Computed values

[r²SCAN] RbBSe3 (P21/c): volume = 27.7 Å^3/atom; vs observed: volume = 26.77 Å³/atom (diffraction)
[r²SCAN] Ca16AgSi7O32 (Cm): volume = 13.9 Å^3/atom
[r2SCAN+rVV10] Mg2ZnS3 (Cc): volume = 21.4 Å^3/atom
[r2SCAN+rVV10] RuPS (P21/c): volume = 14.9 Å^3/atom